{"formula": "BaHf2O6Sn", "sg": "Pmm2", "case": "under biaxial strain of +1.6% in the (001) plane", "xc": "PBEsol", "average volume per atom [Å^3/atom]": 14.4}
{"formula": "rock-salt GeS", "sg": "Fm-3m", "xc": "rev-vdW-DF2", "energy relative to the Pnma phase [meV/atom]": 42.80}
{"formula": "CrI2", "sg": "P21", "experimental value": "CrI2 (Cmc21): ordered moment 2.95 μB (for Cr, 8 K, time-of-flight neutron powder diffraction)", "xc": "LDA", "largest on-site spin moment [μ_B]": 3.604}
{"formula": "ordered Cd0.5Zn0.5O", "sg": "R3m", "case": "under +1.12% shear between [11-20] and [0001]", "xc": "PBE", "remark": "doubtful: it includes the strain energy of another functional's geometry", "strain energy [meV/atom]": 0.091}